Computed values

[DFT-r2SCAN] PB3O6 (space group C2): V/N = 10.3 Å3/atom
[MS2] SnZr3 (space group Pm-3m): V/N = 21.9 Å3/atom; vs measured: SnZr3 (Pm-3n): volume = 22.31 Å³/atom (diffraction)